DFT results

Within r2SCAN meta-GGA, BaIn2O4 (Fd-3m) (at p = 6 GPa) (remark: without LO-TO splitting) is found to have an ω_max(Γ) of 630 1/cm.
Fe7Ni (Im-3m) was studied in HSE06 hybrid DFT (remark: without LO-TO splitting), where its ω_max(Γ) equals 288 1/cm.
Within HSE06 hybrid DFT, In2PdNi (P4/mmm) (+6.75% [001]/[100] shear strain) (remark: without LO-TO splitting) is found to have an ω_max(Γ) of 207 1/cm.
Within r2SCAN meta-GGA, Y3AlGeO8 (Cm) (remark: without LO-TO splitting) is found to have an ω_max(Γ) of 740 1/cm.
CoPt3Al4 (R3) was studied in PET-OMat-S (machine-learned potential) (remark: without LO-TO splitting), where its ω_max(Γ) equals 360 1/cm.
φ-AgIn2 (I4/mcm) (at p = 2 GPa) was studied in BEEF-vdW (remark: without LO-TO splitting), where its ω_max(Γ) equals 158 1/cm.
Within r2SCAN meta-GGA, Cd5Sn3Se8 (R-3m) (+1.5% (0001) biaxial strain) (remark: without LO-TO splitting) is found to have an ω_max(Γ) of 152 1/cm.
Mg6IrRh2Cu3 (C2/m) (at 6 GPa) was studied in PET-OMAD-S (machine-learned potential) (remark: without LO-TO splitting), where its ω_max(Γ) equals 372 1/cm.
IrPtSn4 (P4/mmm) ((001) in-plane biaxial strain of +1.6%, no out-of-plane cell relaxation) was studied in DFT (PBEsol) (remark: without LO-TO splitting), where its ω_max(Γ) equals 182 1/cm.
Ta5V (P-3m1) was studied in HSE06 hybrid DFT (remark: without LO-TO splitting), where its ω_max(Γ) equals 198 1/cm.
Within HSE06 hybrid DFT, Ti3MoIr2 (Cmmm) ((001) in-plane biaxial strain of +1%, no out-of-plane cell relaxation) (remark: without LO-TO splitting) is found to have an ω_max(Γ) of 300 1/cm.
Within HSE06 hybrid DFT, CaB2ZrO6 (R-3c) (remark: without LO-TO splitting) is found to have an ω_max(Γ) of 1265 1/cm.
Within DFT (PBEsol), Rh2CuAl3 (Cmmm) (remark: without LO-TO splitting) is found to have an ω_max(Γ) of 351 1/cm.
CdBe7S5Se3 (P3m1) was studied in r2SCAN meta-GGA (remark: without LO-TO splitting), where its ω_max(Γ) equals 637 1/cm.
Within PET-OMat-S (machine-learned potential), InGa5As5Sb (P3m1) (remark: without LO-TO splitting) is found to have an ω_max(Γ) of 248 1/cm.
Within DFT (PBEsol), BaSr3O4 (Pm-3m) (at p = 6 GPa) (remark: without LO-TO splitting) is found to have an ω_max(Γ) of 316 1/cm.
As measured, InN (F-43m) has a highest zone-centre phonon of 457 cm⁻¹ (film, Raman scattering). rock-salt InN (+2.25% [110]/[001] shear strain) was studied in MACE-MPA-0 (machine-learned potential) (remark: without LO-TO splitting), where its ω_max(Γ) equals 213 1/cm.
Within HSE06 hybrid DFT, Rb3YCl6 (R-3) (on the lattice of Rb3LaCl6) (remark: without LO-TO splitting) is found to have an ω_max(Γ) of 248 1/cm.
ZnAlBO4 (I-4) was studied in r2SCAN meta-GGA (remark: without LO-TO splitting), where its ω_max(Γ) equals 936 1/cm.
Na2SnGeCl6 (R3) (-1.5% uniaxial strain along [1-100]) was studied in DFT (PBEsol) (remark: without LO-TO splitting), where its ω_max(Γ) equals 267 1/cm.
Zn4N2BrI (R-3m) was studied in PET-MAD-S 1.6 (machine-learned potential) (remark: without LO-TO splitting), where its ω_max(Γ) equals 395 1/cm.
YScGe2O7 (C2) (-1.6% biaxial strain in the (001) plane) was studied in r2SCAN meta-GGA (remark: without LO-TO splitting), where its ω_max(Γ) equals 933 1/cm.
Within DFT (PBEsol), LiHgBiF6 (P3) (uniaxial [0001] strain of +0.5%) (remark: without LO-TO splitting) is found to have an ω_max(Γ) of 405 1/cm.
CuAl (Pm-3m) (+0.8% (001) biaxial strain) was studied in HISS (remark: without LO-TO splitting), where its ω_max(Γ) equals 248 1/cm.
Within DFT (PBEsol), TaGe2 (P6_222) (at p = 5 GPa) (remark: without LO-TO splitting) is found to have an ω_max(Γ) of 262 1/cm.
Within vdW-DF3-opt2, In2Ga2PAs3 (P3m1) (uniaxial [0001] strain of +3.6%) (remark: without LO-TO splitting) is found to have an ω_max(Γ) of 296 1/cm.
Within r2SCAN meta-GGA, BiInTe2 (R-3m) (remark: without LO-TO splitting) is found to have an ω_max(Γ) of 104 1/cm.
Y2ScRh3Ni3In3 (Imm2) (+1% (010) biaxial strain) was studied in PET-OMAD-S (machine-learned potential) (remark: without LO-TO splitting), where its ω_max(Γ) equals 232 1/cm.
Measurements on unstrained AgAlO2 (3-layer polytype, R-3m) find a highest zone-centre phonon of 711 cm⁻¹ (powder, Raman). beta-AgAlO2 ((001) in-plane biaxial strain of -3.6%, no out-of-plane cell relaxation) was studied in DFT (PBEsol) (remark: without LO-TO splitting), where its ω_max(Γ) equals 898 1/cm.
SnCdSe2 (P6_3mc) was studied in r²SCAN+rVV10 (remark: without LO-TO splitting), where its ω_max(Γ) equals 205 1/cm.
Within DFT (PBEsol), NaZnSb (P6_3/mmc) (remark: without LO-TO splitting) is found to have an ω_max(Γ) of 221 1/cm.
Within DFT (PBEsol), CsNaSeF6 (P312) (-1% (0001) biaxial strain) (remark: without LO-TO splitting) is found to have an ω_max(Γ) of 520 1/cm.